formula  space group  case  theory  remark  result  experiment
MnTiO2Br2  Pmm2  -1% uniaxial strain along [100]  rev-vdW-DF2  -  V/N 18.6 Å^3/atom  -
zirconium orthogermanate  Cmmm, #65  -  LAK  -  electron effective mass 0.42 m_e  -
ordered Si$_{0.5}$Sn$_{0.5}$  Pmma, #51  -3% strain applied along the [010] axis  WC  -  V/N 26.7 Å^3/atom  -
B20 RuGe  -  -  HSE06@PBE  doubtful: the step to a band edge, which was taken from another method's bands, may not hold here  calculated smallest direct gap 0.343 eV  band gap = 0.15 eV (B20 cubic, ceramic, electrical resistivity)
CuCoNb  Imma, #74  -  PET-OMat-S (machine-learned potential)  without LO-TO splitting  highest-frequency Γ mode without LO–TO splitting 367 cm^-1  -
TaHf$_5$C$_4$  P-3m1, #164  -  MACE-MPA-0 (machine-learned potential)  -  lowest zone-center optical phonon frequency (negative if imaginary) -29.83 cm^-1  -
V$_2$Al$_3$As$_3$  R32, #155  FM  RPBE  -  average DOS within approximately ±0.2 eV of the Fermi level 0.568 states/eV per atom; near-E$_F$ spin polarization -21.32 %; largest single-site spin moment (m$_{max}$) 1.727 Bohr magnetons  -
LuRe6Sn6  P6/mmm  -1.2% biaxial strain in the (0001) plane  PET-OMAD-S (machine-learned potential)  -  V/N 18.1 Å^3/atom  -
InB3P4  P-43m  +0.8% uniaxial strain along [111]  GFN1-xTB (tight binding)  -  energy relative to the unstrained structure 0.418 meV atom⁻¹; longitudinal stress in uniaxial tension (+) or compression (−) 1.073 GPa  -
aluminium antimonide  -  -  r2SCAN+SOC  -  electron effective mass 0.31 m_e  electron mass = 0.39 m_e (zincblende, X minimum)
InGa2NAs2  P3m1  -  PET-OMAD-S (machine-learned potential)  without LO-TO splitting  highest-frequency Γ mode without LO–TO splitting 512 cm^-1  -
nickel monoxide  P4/nmm, #129  -  rev-vdW-DF2  -  V/N 10.4 Å^3/atom  NiO (Fm-3m): volume = 9.11 Å³/atom (diffraction)
HgCd3S2Se2  P3m1  +2% biaxial strain in the (0001) plane  SevenNet-l3i5+D3(BJ) (machine-learned potential)  -  energy relative to the unstrained structure 5.167 meV atom⁻¹; mean in-plane stress σ$_∥$ (positive = tensile) 1.509 GPa  -
PbSrPBr  -  2D form, constrained to the SrPbPI lattice  PBE+D3  doubtful  VBM depth below vacuum 6.00 eV  -
CdZnTe2  P3m1  at 3 GPa  GGA-PBEsol  -  ΔV/V -5.699 %  -
ReMoW$_2$S$_8$  P-6m2, #187  at 0.5 GPa  GFN1-xTB (tight binding)  doubtful: it relaxed to a cell whose proportions differ from the given one's by over 8%  V/N 17.1 Å^3/atom  -